Simulation summary

Within B3LYP, ordered Hg0.6Zn0.4Se [No. 44] is found to have a calculated lowest direct band-gap energy E_dir of 0.824 eV.
InVO4 [Cmcm] (+0.75% shear strain between [010] and [001]) was studied in evGW0@r2SCAN, where its calculated lowest direct band-gap energy E_dir equals 5.970 eV.
Within DD-RSH-CAM, La2O2Se [No. 139] (-1% biaxial strain in the (001) plane) is found to have a calculated lowest direct band-gap energy E_dir of 3.966 eV.
Experiment gives MoBaO4 (I41/a) an optical gap of 4.43 eV (at an unstated temperature, by optical absorption, on a single crystal). scheelite-type MoBaO4 (+2.4% uniaxial strain along [100], other dimensions held) was studied in HSE06, where its calculated lowest direct band-gap energy E_dir equals 5.555 eV.
Within HSE06, HgZn3Se3Te [R3m] is found to have a calculated lowest direct band-gap energy E_dir of 1.006 eV and a directionally averaged hole effective mass (harmonic mean) of 0.239 mₑ.
Within DD-PBE0, MgK2H3F [No. 71] (at 6 GPa) is found to have a calculated lowest direct band-gap energy E_dir of 7.023 eV.
Measurements on ZnS (6H, P63mc) at ambient pressure find a band gap of 3.84 eV. 6H-ZnS (at 3 GPa) was studied in LDA, where its calculated lowest direct band-gap energy E_dir equals 2.231 eV.
Within CAM-B3LYP+SOC, InK2I5 [No. 5] is found to have a calculated lowest direct band-gap energy E_dir of 5.345 eV, a GH of 2.57 GPa, a Hill-averaged Young's modulus of 6.74 GPa, an isotropic Poisson ratio (VRH) of 0.313, a speed of sound (longitudinal, polycrystalline) of 1.702 km s⁻¹ and a vt (polycrystal) of 0.887 km s⁻¹.
ZnGaAsS [R3m] was studied in HSE06, where its calculated lowest direct band-gap energy E_dir equals 1.894 eV.
SrPb3Te4 [Cmmm] was studied in HSE06, where its calculated lowest direct band-gap energy E_dir equals 1.469 eV.
Ga4SiGe3O14 [No. 166] was studied in r2SCAN+D3(BJ), where its calculated lowest direct band-gap energy E_dir equals 1.815 eV.
Within GGA-PBEsol, Ga3B4P7 [No. 119] (at 3 GPa) is found to have a calculated lowest direct band-gap energy E_dir of 0.200 eV.